First-principles data

Crystal, Symmetry, Case, experimental value, Theory, Remark, Result
ordered Mg0.25Cd0.25Zn0.5Te, I-42m, -, -, r²SCAN+rVV10, -, net magnetization 0.00 Bohr magnetons per atom
InGeAsSe, R3m, -, -, hybrid DFT (HSE06), -, calculated minimum vertical gap between the valence and conduction bands 1.05 eV
NbSr2O4, I4/mmm, -, -, r²SCAN+rVV10, -, bulk elastic modulus 145 GPa
Ca2InGa, Fm-3m, (211) surface, -, DFT (PBEsol), -, electron work function 3.23 eV
AlGe2Si2As, P3m1, temperature: 300, -, Boltzmann equation in r²SCAN, -, avg. lattice thermal conductivity (LTC) at 300 K with the r2SCAN meta-GGA 93.3 W/mK; lowest principal lattice thermal conductivity at 300 K from the phonon Boltzmann equation with r2SCAN force constants 85.10 W/mK; r2SCAN Boltzmann-transport lattice thermal conductivity anisotropy (highest/lowest direction) at 300 K 1.14; mean phonon Γ/ω at 300 K (r2SCAN BTE) 0.19 %; coherence fraction κ_C/(κ_P + κ_C) at 300 K from r2SCAN BTE calculations 0.18 %
Y16O21N2, P1, -, -, hybrid DFT (HSE06), -, net magnetization 0.00 Bohr magnetons per atom
InCdGeAsSeCl2, P-3m1, -, -, hybrid DFT (HSE06), -, calculated minimum vertical gap between the valence and conduction bands 1.40 eV
Y4BS3, I4/mmm, -, -, DFT (PBEsol), -, bulk elastic modulus 98 GPa
Sc31N32, Pm-3m, -, -, DFT (r2SCAN), the magnetic order is undecided, net magnetization 0.03 Bohr magnetons per atom
WTl6O12, R-3, -, -, DFT (r2SCAN), -, ρ_calc 10.27 g cm⁻³; cohesive energy of the solid 3.98 eV atom⁻¹
ordered Ba0.25Sr0.75BeSi(01-14) slab, P-3m1, -, -, DFT (r2SCAN), -, specific surface energy 0.90 J/m2
Be2PH, R-3m, (01-12) surface, -, DFT (r2SCAN), -, specific surface energy 0.05 J/m2
NaBrO3, P213, -, "formation enthalpy -334.1 kJ/mol (298.15 K, National Bureau of Standards evaluation of thermochemical measurements)", r²SCAN+rVV10, -, ΔH_f -0.66 eV atom⁻¹
CeLi2P2, P-3m1, -, -, r²SCAN+rVV10, -, ΔH_f -1.13 eV atom⁻¹
ScNiZn, Cmcm, -, -, DFT (r2SCAN), -, cell volume per atom 15.3 Å3/atom
MAX-phase GaTi2N, -, -, -, DFT (r2SCAN), -, ΔH_f -1.33 eV atom⁻¹
CrRe4N3, P-6m2, -, -, revTPSS, -, ρ_calc 16.53 g cm⁻³; electronic DOS g(E_F) 0.57 per eV per atom
Si31C33, P3m1, -, -, DFT (r2SCAN), -, static k value 9.9
Zn9Ga4Te11, Cm, (310) surface, -, DFT (r2SCAN), -, specific surface energy 0.31 J/m2
Ag2Ni3Mn3FePd(AsO4)2(PO4)4, C2, temperature: 300, -, r²SCAN+U, without scattering by spins, "phonon thermal conductivity κ_ph in the direction where it is highest, from the Boltzmann equation with r2SCAN+U at 300 K 1.56 W/mK; average κ_L at 300 K without isotope scattering (r2SCAN+U, phonon BTE) 1.33 W/mK; lattice thermal conductivity along the a axis at 300 K from the Boltzmann transport equation with r2SCAN+U 1.51 W/mK; r2SCAN+U phonon thermal conductivity in the b direction at 300 K from the Boltzmann transport equation 1.13 W/mK; c-axis lattice thermal conductivity at 300 K from the Boltzmann transport equation with r2SCAN+U 1.29 W/mK"
KMgAlAs2, P2/m, -, -, hybrid DFT (HSE06), -, ΔH_f -0.73 eV atom⁻¹
V3PN, Cmcm, spin-orbit: if heavy, -, "phonons alone in r²SCAN, at 300 K", -, "phonon contribution to the electrical resistivity at 300 K at the r2SCAN level, with any spin-orbit coupling (SOC) correction included 65.34 μΩ-cm; electron mean free path λ at 300 K (r2SCAN, with any SOC correction) 2.0 nm"
B2 NiGa, Pm-3m, -, -, DFT (r2SCAN), -, "spin polarization of the current (negative for minority spin) 0.00 %; ω_p,min over all directions 7.42 eV; maximum plasma frequency over all directions 7.42 eV; ρλ figure of merit 7.1 10⁻¹⁶ Ω m²; product of bulk resistivity and mean free path along the most favourable axis 7.1 10⁻¹⁶ Ω m²; ρλ along the worst axis 7.1 10⁻¹⁶ Ω m²"
BiAg3O3(10-11) slab, R3c, -, -, r²SCAN+rVV10, -, specific surface energy 0.75 J/m2